Computed values

compound & space group & case & theory & remark & highest-frequency Γ mode without LO–TO splitting [cm⁻¹] & lab value \\
\hline
Ge$_3$S$_4$Te$_2$ & P3m1, trigonal & - & rVV10 & without LO-TO splitting & 353 & - \\
Mg2GeO4 & I-42m & - & r2SCAN meta-GGA & without LO-TO splitting & 762 & Mg2GeO4 (Fd-3m): highest zone-centre phonon 777 cm⁻¹ (powder, Raman) \\
half-Heusler IrSnTa & - & - & GGA-PBEsol & without LO-TO splitting & 198 & - \\
CuAuMg4 & I422 & - & PET-MAD-S 1.6 (machine-learned potential) & without LO-TO splitting & 261 & - \\
NbRh$_4$Ta$_3$ & I4/mmm, tetragonal & - & r2SCAN meta-GGA & without LO-TO splitting & 230 & - \\
GeO$_2$ & Pnma, orthorhombic & - & HSE06 hybrid DFT & without LO-TO splitting & 858 & GeO2 (rutile, P42/mnm): highest zone-centre phonon 870 cm⁻¹ (single crystal, B2g, Raman) \\
Al$_2$Be$_2$NP$_5$Si$_2$ & P1, triclinic & uniaxial strain ∥ [100]: -3.6% & GGA-PBEsol & without LO-TO splitting & 701 & - \\
CuPbAsO4 & P-1 & -1.5% biaxial strain in the (001) plane & GGA-PBEsol & without LO-TO splitting & 800 & - \\
HgTl2Cl2 & I4/mmm & - & GGA-PBEsol & without LO-TO splitting & 147 & - \\
Cu$_2$S$_2$SiTe$_2$Zn & C2, monoclinic & - & PET-OMat-S (machine-learned potential) & without LO-TO splitting & 434 & - \\
NbPd$_2$V & P4/mmm, tetragonal & lattice parameters set to TaNbPd$_2$ values & r2SCAN meta-GGA & without LO-TO splitting & 199 & - \\
PdRh$_2$Ti$_3$ & P4/mmm, tetragonal & - & GGA-PBEsol & without LO-TO splitting & 280 & - \\
S$_5$TeZn$_6$ & Cm, monoclinic & - & PET-OMat-S (machine-learned potential) & without LO-TO splitting & 319 & - \\
rock-salt MgSe & Fm-3m & - & r2SCAN meta-GGA & without LO-TO splitting & 184 & - \\
Mg2SnHg3Se3Te3 & Cm & - & PET-MAD-S 1.6 (machine-learned potential) & without LO-TO splitting & 273 & - \\
Cl$_6$SnZr & R-3, rhombohedral & uniaxial strain ∥ [0001]: +1.6% & GGA-PBEsol & without LO-TO splitting & 320 & - \\
K2AgI2Br & Immm & - & GGA-PBEsol & without LO-TO splitting & 135 & - \\
CuAlTe2 & Pm & at 1.5 GPa & rVV10 & without LO-TO splitting & 328 & - \\
CS$_{14}$ & R-3m, rhombohedral & under 6 GPa & HSE06+D3 & without LO-TO splitting & 1566 & - \\
CsF$_6$GeLi & P312, trigonal & biaxial ε$_∥$ = -3%, (0001) plane & SevenNet-l3i5 (machine-learned potential) & without LO-TO splitting & 581 & - \\
SiGe & P3m1 & +1.5% biaxial strain in the (0001) plane & Tersoff (force field) & without LO-TO splitting & 440 & Si0.5Ge0.5 (diamond-type random alloy, Fd-3m): highest zone-centre phonon 490 cm⁻¹ (film, 300 K, Raman scattering) \\
BeHg$_2$Te$_3$ & Cmc2$_1$, orthorhombic & - & PET-OMat-S+D3(BJ) (machine-learned potential) & without LO-TO splitting & 458 & - \\
LaLiO$_2$ & R-3m, rhombohedral & - & HSE06 hybrid DFT & without LO-TO splitting & 789 & - \\
Au$_2$BaSi$_2$ & I4/mmm, tetragonal & - & vdW-DF2 & without LO-TO splitting & 285 & - \\
Ca2Mg3Pd2 & C2/m & -1% biaxial strain in the (001) plane & GGA-PBEsol & without LO-TO splitting & 272 & - \\
Ba$_3$O$_4$Pt & I4/mmm, tetragonal & - & PET-OMat-S+D3(BJ) (machine-learned potential) & without LO-TO splitting & 610 & - \\
Ge$_7$Si$_3$ & R3m, rhombohedral & - & GGA-PBEsol & without LO-TO splitting & 467 & - \\
Ir$_2$MoTa & Cmmm, orthorhombic & - & GGA-PBEsol & without LO-TO splitting & 221 & - \\
Fe2P-type GePd$_2$ & - & [0001]–[11-20] shear strain: +1.8% & GGA-PBEsol & without LO-TO splitting & 248 & - \\
I$_5$InK$_2$ & C2, monoclinic & - & CAM-B3LYP+SOC & without LO-TO splitting & 179 & - \\
B$_2$KNbO$_6$ & R-3, rhombohedral & - & r2SCAN meta-GGA & without LO-TO splitting & 1224 & - \\
NiRh$_5$ & P4/mmm, tetragonal & - & HSE06 hybrid DFT & without LO-TO splitting & 275 & - \\